Compound; Space group; System; measured; Theory; Result
trigonal SnGe; P3m1, no. 156; bismuth-for-tin substitution (Bi_{Sn}) (site 3 of 4), 25% Bi; -; GGA-PBEsol; "a 4.394 Å; length of lattice vector c 14.41 Å; ⟨dNN⟩ (dopant site, 4-fold coordination) 2.823 Å; volume change per atom 5.042 %"
Sn2Si6C7Ge; P3m1; -; -; GGA-PBEsol; "a 3.260 Å; length of lattice vector c 22.15 Å"
GeSi3O8; P2/m; B substituting for Si (site 1 of 2), 8.33% B; -; GGA-PBE; "a 4.307 Å; b 2.741 Å; length of lattice vector c 8.667 Å; ⟨dNN⟩ (dopant site, 6-fold coordination) 1.951 Å; volume change per atom 0.871 %"
rhombohedral Si2CGe; R3m, no. 160; antimony-for-silicon substitution (Sb_{Si}) (3-fold site), 7.14% Sb; -; GGA-PBEsol; "a 3.508 Å; length of lattice vector c 17.61 Å; ⟨dNN⟩ (dopant site, 3-fold coordination) 2.504 Å; volume change per atom 6.690 %"
rhombohedral HfTa4C5 (tetratantalum hafnium pentacarbide); R-3m, no. 166; nitrogen-for-carbon substitution (N_{C}) (site 1 of 3), 1 in 20; -; GGA-PBEsol; "a 3.160 Å; length of lattice vector c 38.64 Å; ⟨dNN⟩ (dopant site, 6-fold coordination) 2.268 Å; volume change per atom -0.235 %"
tetragonal Zr2HCl; P-4m2, no. 115; -; -; GGA-PBE; "a 3.212 Å; length of lattice vector c 6.641 Å"
trigonal Pt2Si3C3Sn2; P3m1, no. 156; -; -; GGA-PBEsol; "a 3.203 Å; length of lattice vector c 16.56 Å"
trigonal InGaN2; P3m1, no. 156; -; -; GGA-PBE; "a 3.398 Å; length of lattice vector c 11.12 Å"
hexagonal WMoS4; P-6m2, no. 187; antimony-for-tungsten substitution (Sb_{W}), 1 in 4; -; r2SCAN+D3(BJ); "a 3.252 Å; length of lattice vector c 12.20 Å; ⟨dNN⟩ (dopant site, 6-fold coordination) 2.523 Å; volume change per atom 4.029 %"
rhombohedral CdZnSn2O6; R3, no. 146; chromium-for-tin substitution (Cr_{Sn}) (site 1 of 2), 1 in 8; -; GGA-PBEsol; "a 5.377 Å; length of lattice vector c 14.38 Å; ⟨dNN⟩ (dopant site, 6-fold coordination) 1.940 Å; volume change per atom -1.622 %"
chalcopyrite copper indium selenide; I-42d, no. 122; -; a = 5.781, c = 11.642 Å, density = 5.77 g/cm³ (chalcopyrite); GGA-PBE; "a 5.869 Å; length of lattice vector c 11.81 Å; calculated density 5.492 g cm⁻³; mean nearest-neighbour (NN) spacing 2.498 Å; mean bond length at the Cu site for 4-fold coordination 2.444 Å"
orthorhombic GaN (gallium mononitride); Cmc2_1, no. 36; under -1.2% of biaxial strain in the (11-20) plane; -; GGA-PBEsol; "a 3.207 Å; b 5.444 Å; length of lattice vector c 5.121 Å"
Cd3Zn2S3Se2; R3m; -; -; GGA-PBEsol; "a 4.064 Å; length of lattice vector c 49.91 Å; calculated density 5.040 g cm⁻³; mean nearest-neighbour (NN) spacing 2.424 Å; smallest interatomic separation 2.312 Å"
trigonal BiSb5Te6; P3m1, no. 156; germanium-for-antimony substitution (Ge_{Sb}) (site 5 of 5), 20% Ge; -; PBE+D3(BJ); "a 4.250 Å; length of lattice vector c 23.52 Å; ⟨dNN⟩ (dopant site, 3-fold coordination) 2.742 Å; volume change per atom -2.331 %"
orthorhombic TiNbSi4; F222, no. 22; zirconium-for-titanium substitution (Zr_{Ti}), 16.7% Zr; -; DFT-LDA; "a 4.784 Å; b 8.233 Å; length of lattice vector c 8.548 Å; ⟨dNN⟩ (dopant site, 14-fold coordination) 2.859 Å; volume change per atom 1.384 %"
ScInGaAlS6; R3; Sn substituting for Ga, 1 in 4; -; GGA-PBE; "a 6.392 Å; length of lattice vector c 17.36 Å; ⟨dNN⟩ (dopant site, 6-fold coordination) 2.631 Å; volume change per atom 1.782 %"